MgVGe (space group No. 129), neutral missing vanadium atom (Va_V), supercell of 24 atoms by HSE06 → density of states within about 0.4 eV of the Fermi energy 0.439 states/eV per atom
BaPt₂Ga₂ (space group No. 139) by OFR2 → density of states within about 0.4 eV of the Fermi energy 0.539 states/eV per atom
Sr₂MgAu₄Ge₃ (space group No. 115), neutral Mg-on-Au antisite defect (Mg_Au) (site 3 of 3), supercell of 30 atoms by N12 → density of states within about 0.4 eV of the Fermi energy 0.415 states/eV per atom
Rh₅PdSe₈ (space group No. 119), neutral Se-on-Rh antisite defect (Se_Rh) (6-fold site), supercell of 28 atoms by HSE06 → density of states within about 0.4 eV of the Fermi energy 0.366 states/eV per atom
RuTlOCl4, Te substituting for Cl in a sheet, 1 in 16 by HISS → density of states within about 0.4 eV of the Fermi energy 0.206 states/eV per atom
ZrNi₆Si₆ (space group No. 191) by LAK (remark: doubtful: the average over energy may be far from the value at the Fermi level itself, and can even change the other way) → density of states within about 0.4 eV of the Fermi energy 0.532 states/eV per atom
La₂Zn₅Al₃ (space group No. 21), Si atom occupying an Al lattice site (Si_Al) (5-fold site), 1 in every 9 substituted by PBEsol → density of states within about 0.4 eV of the Fermi energy 0.417 states/eV per atom
Ta2Nb9 (space group C2/m) by WC → density of states within about 0.4 eV of the Fermi energy 1.426 states/eV per atom
VCo₂Si₃ (space group No. 160), Ni atom occupying a Co lattice site (Ni_Co) (next to 7 Si and 1 V), 1 in every 8 substituted by HSE06 → density of states within about 0.4 eV of the Fermi energy 0.239 states/eV per atom
Sn₄Cd₂Te₃S₃ (space group No. 38) by r²SCAN+SOC → density of states within about 0.4 eV of the Fermi energy 0.136 states/eV per atom
Pd₁₂AuIn₃ (space group No. 123), neutral missing In atom (v_In) (site 1 of 2), supercell of 32 atoms by r2SCAN → density of states within about 0.4 eV of the Fermi energy 0.855 states/eV per atom
MgPd₉Cu₂ (space group No. 123), Ag atom occupying a Cu lattice site (Ag_Cu), 1 in every 8 substituted by MS1 → density of states within about 0.4 eV of the Fermi energy 0.858 states/eV per atom
La₈P₃NTe₄ (space group No. 166), neutral Te self-interstitial (Teᵢ), supercell of 32 atoms by HSE06 → density of states within about 0.4 eV of the Fermi energy 0.258 states/eV per atom
MgV2O4 (space group P3m1), Ti substituting for V (site 6 of 6), 1 in 12 by r²SCAN+rVV10 → density of states within about 0.4 eV of the Fermi energy 0.361 states/eV per atom, spin polarization near E_F 99.51 %, net spin magnetisation per cell 23 μ_B, maximum local spin moment 1.806 μ_B
MgIn₉Ga₂ (space group No. 123) by LDA → density of states within about 0.4 eV of the Fermi energy 0.442 states/eV per atom
indium bismuthide (space group No. 129) by r²SCAN-L → density of states within about 0.4 eV of the Fermi energy 0.352 states/eV per atom
Hf₂Ti₃Si₄ (space group No. 14), Sc atom occupying a Hf lattice site (Sc_Hf), 1 in every 8 substituted by PBEsol → density of states within about 0.4 eV of the Fermi energy 0.620 states/eV per atom
Nb₂CSSe, neutral missing Nb atom (v_Nb) (6-fold site) in a sheet, supercell of 35 atoms by MVS → density of states within about 0.4 eV of the Fermi energy 0.274 states/eV per atom
ScNb₂Al (space group No. 123), Mg atom occupying a Sc lattice site (Mg_Sc), 1 in every 8 substituted by r²SCAN+D3(BJ) → density of states within about 0.4 eV of the Fermi energy 0.777 states/eV per atom
HfCoAl (space group No. 157), Ru atom occupying a Co lattice site (Ru_Co) (9-fold site), 1 in every 9 substituted by MS-B86bl → density of states within about 0.4 eV of the Fermi energy 0.685 states/eV per atom
Sr₂Pd₄PAs₃ (space group No. 115) by r2SCAN → density of states within about 0.4 eV of the Fermi energy 0.483 states/eV per atom
manganese(II) nitride (space group No. 123) by PBEsol → density of states within about 0.4 eV of the Fermi energy 0.640 states/eV per atom, maximum local spin moment 2.445 μ_B; vs measured: Mn3N2 (I4/mmm): ordered moment 3.4 μB (for Mn, 11 K, neutron powder diffraction)
Y₄CuSn₈ (space group No. 25), La atom occupying an Y lattice site (La_Y) (site 2 of 4), 1 in every 8 substituted by r²SCAN+rVV10+SOC → density of states within about 0.4 eV of the Fermi energy 0.357 states/eV per atom
SrPd₂Sb (space group No. 62) by LDA → density of states within about 0.4 eV of the Fermi energy 0.341 states/eV per atom
RuIrCu2Al8 (space group C222), neutral Cu vacancy (next to 8 Al and 2 Ru), 36-atom cell by r2SCAN → density of states within about 0.4 eV of the Fermi energy 0.357 states/eV per atom
CaRhCu₄ (space group No. 216), neutral missing Ca atom (v_Ca), supercell of 24 atoms by HISS → density of states within about 0.4 eV of the Fermi energy 0.276 states/eV per atom
Ba₂Pd₆AlB (space group No. 12), neutral H interstitial (Hᵢ), supercell of 30 atoms by N12 → density of states within about 0.4 eV of the Fermi energy 0.427 states/eV per atom
La₂FeNiGe₄ (space group No. 38), neutral missing Ni atom (v_Ni), supercell of 32 atoms by PBEsol (remark: doubtful) → density of states within about 0.4 eV of the Fermi energy 0.726 states/eV per atom, spin polarization near E_F -1.74 %, net spin magnetisation per cell 0.338 μ_B, maximum local spin moment 1.076 μ_B
TaMoS3Te (space group Pm), neutral S vacancy (site 6 of 6), 24-atom cell by r²SCAN+rVV10 → density of states within about 0.4 eV of the Fermi energy 0.316 states/eV per atom
Ti7NbN8 (space group R-3m) by LAK → density of states within about 0.4 eV of the Fermi energy 0.412 states/eV per atom
Zr₂AlN (space group No. 194) by HSE06 → density of states within about 0.4 eV of the Fermi energy 0.291 states/eV per atom
MgCr3Fe2O8 (space group R3m) by PBEsol → density of states within about 0.4 eV of the Fermi energy 0.475 states/eV per atom, spin polarization near E_F -8.64 %, maximum local spin moment 3.339 μ_B